{"compound": "cubic mercury telluride", "space_group": "F-43m", "method": "M06-SX", "calculated band gap [eV]": 0.19, "expt.": "band gap = 0.0 eV (300 K)"}
{"compound": "Sc5GaN6", "space_group": "Pmmm", "system": "on the lattice of Sc5InN6", "method": "HSE", "calculated band gap [eV]": 1.40}
{"compound": "ZrRuIrIn", "space_group": "I-4m2", "method": "TASK", "calculated band gap [eV]": 0.00}
{"compound": "Cs2KInBr3Cl", "space_group": "Pm", "method": "DSH+SOC", "calculated band gap [eV]": 5.11}
{"compound": "Nb3Ru4Cu", "space_group": "I4/mmm", "method": "LDA (VWN)", "calculated band gap [eV]": 0.00}
{"compound": "Cu2ZnSnS4", "space_group": "I-42m", "system": "+0.75% uniaxial strain along [100]", "method": "HSE", "calculated band gap [eV]": 1.24}
{"compound": "Ti3Mg5", "space_group": "Pmmm", "system": "on the lattice of Ti3In5", "method": "HSE", "calculated band gap [eV]": 0.00}
{"compound": "Hf2CS", "space_group": "R3m", "method": "LDA", "calculated band gap [eV]": 0.00}
{"compound": "Al3P2As", "space_group": "Imm2", "system": "at 2 GPa", "method": "r²SCAN", "calculated band gap [eV]": 1.76}
{"compound": "InGaB2N4", "space_group": "I-42m", "system": "+1.6% biaxial strain in the (110) plane, other dimensions held", "method": "HSE", "calculated band gap [eV]": 2.99}
{"compound": "IrPt", "space_group": "Pmma", "system": "on the lattice of CoPt", "method": "PBEsol+SOC", "calculated band gap [eV]": 0.00}
{"compound": "KAuS", "space_group": "Cmcm", "method": "r2SCAN+D4", "calculated band gap [eV]": 2.44}
{"compound": "ScGaO3", "space_group": "R-3", "method": "HSE", "calculated band gap [eV]": 6.20}
{"compound": "PbAg2SiSTe3", "space_group": "Cm", "method": "LDA", "calculated band gap [eV]": 0.45}
{"compound": "Al4NSb3", "space_group": "I-42m", "method": "HSE03+SOC", "calculated band gap [eV]": 0.42}
{"compound": "VSn", "space_group": "I4/mmm", "method": "HISS", "calculated band gap [eV]": 0.00}
{"compound": "CdZn3Se4", "space_group": "P-4m2", "system": "-0.75% biaxial strain in the (110) plane", "method": "r²SCAN", "calculated band gap [eV]": 1.54, "expt.": "CdZn3Se4 (alloy, F-43m): band gap = 2.46 eV (film, 15 K, photoluminescence)"}
{"compound": "Rh2AuZn3", "space_group": "Cmmm", "method": "PBEsol+DMFT", "calculated band gap [eV]": 0.00}
{"compound": "Sb2AsS2", "space_group": "C2/m", "system": "at 1 GPa", "method": "HSE12s+SOC", "calculated band gap [eV]": 0.45}
{"compound": "LiLuC2O6", "space_group": "R-3", "system": "+2.4% uniaxial strain along [0001]", "method": "rMS-RPBEl", "calculated band gap [eV]": 5.00}
{"compound": "YHf2B6", "space_group": "P6/mmm", "system": "on the lattice of ScHf2B6", "method": "HSE", "calculated band gap [eV]": 0.00}
{"compound": "RbCuS", "space_group": "I4/mmm", "system": "started as I4/mmm", "method": "GGA-PBEsol", "calculated band gap [eV]": 1.55}
{"compound": "Ca2AlTaO6", "space_group": "Fm-3m", "method": "DD-RSH-CAM", "calculated band gap [eV]": 6.40}
{"compound": "In2AlPSb2", "space_group": "Cm", "system": "at 4 GPa", "method": "r2SCAN0", "calculated band gap [eV]": 2.18}
{"compound": "Cd2Si2P3As", "space_group": "C2", "method": "PBEsol0", "calculated band gap [eV]": 2.48}
{"compound": "CaV2PdO8", "space_group": "P-3", "method": "HSE", "calculated band gap [eV]": 3.45}
{"compound": "BaMgCu", "space_group": "P-6m2", "method": "GGA-PBEsol", "calculated band gap [eV]": 0.00}
{"compound": "alumina (Al2O3)", "space_group": "R3m", "system": "-1.5% biaxial strain in the (0001) plane", "method": "vdW-DF3-opt2", "calculated band gap [eV]": 4.35, "expt.": "unstrained Al2O3 (α (corundum), R-3c): band gap = 9.0 eV (approximate value)"}
{"compound": "Ge3Si", "space_group": "P-4m2", "system": "at 4 GPa", "method": "GGA-PBEsol", "calculated band gap [eV]": 0.35}
{"compound": "Rb4RuO4", "space_group": "C2/m", "system": "+1.12% shear strain between [100] and [010]", "method": "HSE", "calculated band gap [eV]": 1.95}
{"compound": "CsAu2F3", "space_group": "Immm", "system": "on the lattice of CsAg2F3", "method": "HSE", "remark": "doubtful", "calculated band gap [eV]": 0.20}
{"compound": "GaBrCl2", "space_group": "P1", "system": "on the lattice of InBrCl2", "method": "N12-SX", "calculated band gap [eV]": 3.81}